DFT results

La2TiO5 (space group Pnma, No. 62), +1% biaxial strain in the (001) plane | DFT-PBEsol | effective mass of electrons: 2.12 m_0
LaAgTi2O6 (space group P4/mmm, No. 123), +3.6% biaxial strain in the (001) plane, other dimensions held | DFT-PBE (remark: doubtful) | effective mass of electrons: 0.72 m_0
cubic strontium titanium oxide (space group Pm-3m, No. 221) | DFT-PBEsol | effective mass of electrons: 0.54 m_0 [measured: electron mass 1.8 mₑ (roughly, a density-of-states mass, at light doping, below 9 K, from the electronic specific heat, on Nb-doped single crystals)]
WSSe, two-dimensional structure, +0.8% biaxial strain in its plane | PBEsol+SOC | effective mass of electrons: 0.40 m_0
TiSiC2 (space group P3m1, No. 156), P3m1 order with 38% unlike pairs | DFT-PBEsol | effective mass of electrons: 0.86 m_0
Cd5Se2Te3 (space group I-4m2) | DFT-PBE | effective mass of electrons: 0.05 m_0
matlockite-type BaFI (space group P4/nmm, No. 129), -0.75% uniaxial strain along [110] | PBE+D3(BJ) | effective mass of electrons: 0.44 m_0
YSc6InN8 (space group Cmmm), +1.5% biaxial strain in the (001) plane | vdW-DF-cx | effective mass of electrons: 0.26 m_0